DFT results

PBEsol predicts that tetragonal MgMn2Pt9 [#123] has a cell volume per atom of 14.6 Å³/atom.
r2SCAN predicts that tetragonal Nb3Al2 [#127] has a cell volume per atom of 17.1 Å³/atom.
r2SCAN gives monoclinic Ba2YZrO6 [#12] (under 20 GPa) a cell volume per atom of 14.0 Å³/atom.
r2SCAN gives orthorhombic RuSbP [#31] a cell volume per atom of 17.9 Å³/atom.
r2SCAN predicts that WNi4Ag3 [I4/mmm] has a cell volume per atom of 13.6 Å³/atom.
PBEsol predicts that tetragonal ordered AlP0.4As0.6 [#119] (under 2 GPa) has a cell volume per atom of 21.4 Å³/atom.
GAM predicts that SC16 gallium arsenide [#205] ((001) plane strained biaxially by +2.4%) has a cell volume per atom of 24.2 Å³/atom. In experiments on unstrained GaAs (F-43m), the volume is 22.59 Å³/atom (diffraction).
vdW-DF2 predicts that SrPdTe [I41md] has a cell volume per atom of 30.1 Å³/atom.
PET-MAD-S 1.6+D3(BJ) (machine-learned potential) predicts that rhombohedral ordered WS1.5Se0.5 [#160] ((0001) plane strained biaxially by -1.2%) has a cell volume per atom of 18.2 Å³/atom.
HSE06 predicts that tetragonal Ba2HfSe4 [#139] has a cell volume per atom of 31.0 Å³/atom.
SevenNet-l3i5 (machine-learned potential) gives KNbO3 [P4mm] a cell volume per atom of 13.7 Å³/atom. In the lab, it shows a volume of 12.98 Å³/atom (diffraction).
r2SCAN predicts that hexagonal TaMnC [#189] has a cell volume per atom of 10.4 Å³/atom.